First-principles data

Compound	Space group	Theory	Mean atomic volume [Å³/atom]	measured
K₂Po₅	No. 12	r2SCAN+rVV10	40.0	-
ScAg₄In	No. 191	r2SCAN	19.2	-
C₅H₈FNO₂	No. 19	r2SCAN+rVV10	7.9	volume 8.17 Å³/atom (100 K, diffraction)
Sr6As3N	P21/c	r2SCAN+rVV10	30.3	-
La₃In₅O₁₂	No. 230	r2SCAN	14.9	-
Sr₂CaTi₃O₉	No. 1	r2SCAN	11.7	-
ScHfPdPt	F-43m	r2SCAN	18.0	-
Pd7GaP2	I4/mmm	r2SCAN	14.9	-
SrCaRh₄	No. 216	r2SCAN	18.3	-
Bi₃AsTe₂	No. 15	r2SCAN+rVV10	30.8	-
Ag3SiI2F6	C2/m	r2SCAN	18.4	-
K₂Na₂F₅	No. 12	r2SCAN	15.6	-
MnSO₃	No. 14	r2SCAN+U	13.5	volume 13.38 Å³/atom (diffraction)
Y₆IrS₄	No. 63	r2SCAN	22.7	-
C₁₁H₁₄N₄O₂	No. 1	r2SCAN+rVV10	8.9	-
Ca2PtSb	P21/m	r2SCAN+rVV10	25.9	-
HfZr₃Rh₂	No. 99	r2SCAN	19.1	-
FrPrSe₄	No. 125	r2SCAN+rVV10	31.5	-
Na3AlSb2	Ibam	r2SCAN+rVV10	27.6	-
Y₁₂Fe₆Ga	No. 204	r2SCAN	24.6	-
Ta₄GaSi	No. 97	r2SCAN	16.4	-
Ca₂Pt₅Si₂	No. 123	r2SCAN	17.1	-
CsZnCrCl₆	No. 149	r2SCAN+U+rVV10	29.0	-
Si₃CCl₈	No. 2	r2SCAN+rVV10	24.2	-